Computed values

Sr2TiSnO6 (No. 87), under an applied pressure of 6 GPa | PBE | CBM effective mass: 0.64 m0
WMo (Cmmm), -0.75% biaxial strain in the (010) plane | EAM (force field) | E(ε) − E(0): 2.935 meV atom⁻¹ | average in-plane normal stress (+ tensile, − compressive): -4.003 GPa
cubic TiC, uniaxial strain ∥ [001]: +1% | PBE (remark: without LO-TO splitting) | highest Γ-point phonon frequency: 518 cm^-1
t-ZrO2 | PBE+SOC | CBM effective mass: 0.78 m0
InAlO3 (Pm-3m), at 9 GPa | PBE+D3(BJ) | volume per atom: 9.6 Å³/atom
V6Al16Pb7 (No. 225) | PBE | maximum site-projected spin moment: 2.350 μB
MgZnO2 (Cm) | PBE | Voigt–Reuss–Hill shear modulus: 44.26 GPa | isotropic Young's modulus in the Voigt–Reuss–Hill (VRH) scheme: 118.5 GPa | Hill-averaged Poisson ratio: 0.339 | aggregate compressional wave velocity V_P: 6.639 km s⁻¹ | polycrystalline transverse sound velocity: 3.279 km s⁻¹
GaAl5P2Sb4 (No. 8) | PET-OMat-S (machine-learned potential) | lowest zone-center optical phonon frequency (negative if imaginary): 46.26 cm^-1
MgCuO2 (No. 187) | LDA (remark: doubtful) | magnetization M: 0.12 Bohr magnetons per atom
hexagonal WSi2 | LDA | volume per atom: 13.2 Å³/atom [measured: WSi2 (I4/mmm): volume = 13.48 Å³/atom (diffraction)]
SnZnSeTe (No. 6) | PET-OMat-S (machine-learned potential) | volume per atom: 31.1 Å³/atom
ordered In0.5Ga0.5N (No. 156), +1% (0001) biaxial strain | PBEsol | E(ε) − E(0): 2.323 meV atom⁻¹ | average in-plane normal stress (+ tensile, − compressive): 2.883 GPa